Simulation summary

According to PBE, B1 HfN has a mean atomic volume of 11.5 Å³/atom. In experiments on it, the volume is 11.53 Å³/atom (diffraction).
At the HSE06 level, neutral antisite W on the S sublattice (WS) in a sheet of WSSe (36-atom cell) (remark: doubtful) shows an ionisation energy of 4.84 eV.
According to PBE, NaYBi (I4/mmm) has a mean atomic volume of 29.5 Å³/atom.
According to WC, a (111) film of TiPt₃ (about 9 Å thick) has an average DOS within approximately ±0.2 eV of the Fermi level of 0.492 states/eV per atom.
At the HSE06 level, the Os₂P₂NCl(010) surface (Pc) (5.6 Å film) shows a theoretical bandgap energy of 0.76 eV.
At the MACE-MPA-0 (machine-learned potential) level, high-temperature clinoenstatite (MgSiO₃) (C2/c) shows an E_form of -2.97 eV/atom. In experiments on MgSiO3 (enstatite, Pbca), the formation enthalpy is -1550 kJ/mol (298 K).
According to revPBE+D3(BJ), a neutral Se vacancy (VSe) in a sheet of Al₂SeS (36-atom cell) (remark: doubtful) has an electron affinity (EA) of 4.26 eV.
According to PBE+D3(BJ), a sheet of InScTe₃ (Cm) (1 layer) has an E_form of -0.60 eV/atom.
At the HSE06@PBE level, the RbLuSe₂(112̄0) surface (R3̄m) (4.2 Å film) shows an electron affinity (EA) of 2.24 eV.
At the PBE level, a N atom occupying an O lattice site (NO) (site 1 of 8) in MgZnO₂ (P3m1) (1 in 24) shows an a-axis length of 3.297 angstrom, a c lattice constant of 20.97 angstrom, a doped-site bond distance d_avg, averaged over the 4 nearest neighbours of 2.021 angstrom and a ΔV/V (per-atom volumes) of 0.421 %.
At the WC level, rhombohedral LaOF shows a mean atomic volume of 15.7 Å³/atom. Measurements on it find a volume of 15.96 Å³/atom (diffraction).
At the PBE level, a neutral Sc vacancy (VSc) (next to 2 C and 3 O) in Sc₂CO (P6̄m2) (32-atom cell) shows an average nearest-neighbor outward relaxation at the defect site of 0.221 angstrom and a maximum host-atom displacement of 0.245 angstrom.
At the LDA level, a sheet of SnSb2Se2Te2 (R3m) (1 layer) shows an E_form of -0.17 eV/atom.
At the revPBE level, the h-TiAl₂(010) surface (6.1 Å film) shows a work function Φ of 3.91 eV.
At the LDA level, a sheet of Hf₃Zr₂S₁₀ (C2/m) (2 layers) shows an electron affinity (EA) of 5.53 eV.
At the PBE+D3(BJ) level, HfZrS6 (Pm) shows a theoretical bandgap energy of 1.01 eV.
At the PBE+D3(BJ) level, Hf₃S₃Te₂Se (P31m) shows a mean atomic volume of 24.6 Å³/atom.
According to LDA, a (001) film of Ag (about 10 Å thick) has an average DOS within approximately ±0.2 eV of the Fermi level of 0.265 states/eV per atom.
According to PBE, a Pb atom occupying a Li lattice site (PbLi) in Li₂CuP (P6₃/mmc) (1 in 16) has an average DOS within approximately ±0.4 eV of the Fermi level of 0.117 states/eV per atom.
At the rVV10 level, a sheet of SnGeS₂ (Pmc2₁) (3 layers) shows an average nearest-neighbor distance of 2.534 angstrom, a geometric thickness (center to center of the outermost atoms) of 13.89 angstrom and an avg. interlayer spacing of 5.555 angstrom.
At the PBE level, a Nb atom occupying a W lattice site (NbW) in C15 ZrW₂ (1 in 16) shows a substitutional energy of 0.29 eV.
At the PBEsol level, Be₆TeS₅ (Cm) shows a B0 of 88 GPa.
According to WC, the β-Ga₂O₃(100) surface (6.1 Å film) (remark: doubtful: it includes the strain energy of another functional's geometry) has a surface energy σ of 0.73 J m⁻².
At the PBEsol level, the GaN(101̄0) surface (11.2 Å film) (remark: doubtful: it includes the strain energy of another functional's geometry) shows a surface energy σ of 1.71 J m⁻².